[r²SCAN] In2AlSb3 (I4/mmm), -1.5% uniaxial strain along [110]: volume per atom = 26.4 Å³ per atom
[PBEsol+DMFT] barium niobium iron sulfide Ba3NbFe2S9 (P-3m1), pressurized to 0.5 GPa: long-time d-shell moment in the paramagnet (maximum over sites) = 2.846 μB, instantaneous d-shell moment (maximum over sites) = 3.040 μB
[rVV10] ordered Hf0.25Zr0.75Se3 (Cm), uniaxially strained by +3% along [010]: direction-averaged hole mass mh (harmonic mean) = 0.459 mₑ, elastic strain energy = 7.220 meV/atom, uniaxial stress (tension positive) = 3.061 GPa
[PBEsol] L12 Ni3Fe (Pm-3m): magnetization M = 1.18 μB per atom; vs experiment: saturation moment per atom 1.22 μB (single crystal, 300 K, atomically ordered, volume magnetization)
[SevenNet-0 (machine-learned potential)] Ti-Cu-Al compound Ti2CuAl2 (R3m): Hill-averaged shear modulus GH = 18.55 GPa, Hill-averaged Young's modulus = 52.59 GPa, C11 = 130.2 GPa, C12 = 87.64 GPa, C13 = 89.07 GPa, C33 = 168.1 GPa
[PBEsol] lead cadmium selenide PbCdSe2 (P3m1), pressurized to 4 GPa: electron band mass = 0.69 mₑ
[HSEsol] Ni-Ir-Cu compound NiIrCu6 (P4/mmm): calculated energy gap = 0.00 eV
[TASK] C3S8 (P-1), pressurized to 1 GPa: calculated energy gap = 1.75 eV
[r²SCAN] Ru-Pt-Ag compound Ru3Pt2Ag (Cm): volume per atom = 14.7 Å³ per atom
[r2SCAN+SOC] LuNiGa5 (P4/mmm), +1.5% biaxial strain in the (001) plane: DOS near EF (about ±0.2 eV) = 0.344 states/eV per atom, elastic strain energy = 3.827 meV/atom, half-trace of the in-plane stress tensor (compression negative) = 2.465 GPa
[rVV10] C5FeO5 (C2/c), pressurized to 1.5 GPa (remark: without LO-TO splitting): top zone-centre optical mode = 2080 cm^-1; vs experiment: C5FeO5 (C2/c) at ambient pressure: highest zone-centre phonon 2116 cm⁻¹ (120 K, Raman spectroscopy)
[PBEsol] cesium copper oxide CsCuO (I4/mmm): C33 = 51.41 GPa, C44 = 4.48 GPa, Poisson's ratio from the Hill-averaged bulk and shear moduli = 0.350, speed of sound (longitudinal, polycrystalline) = 2.811 km s⁻¹, polycrystalline transverse sound velocity = 1.352 km s⁻¹, Debye temperature ΘD from the average sound velocity = 157.6 K
[r2SCAN0] AlSBr (P2_1/m): calculated energy gap = 5.28 eV
[rev-vdW-DF2] V2Zr2S5Se3 (Pm): volume per atom = 20.6 Å³ per atom
[HSEsol] Sr-Au-Ga compound SrAuGa6 (P4/mmm): DOS near EF (about ±0.2 eV) = 0.218 states/eV per atom
[PBEsol] Co2Ag3Al3 (P4/mmm), at 10 GPa: relative change in volume ΔV/V0 = -6.124 %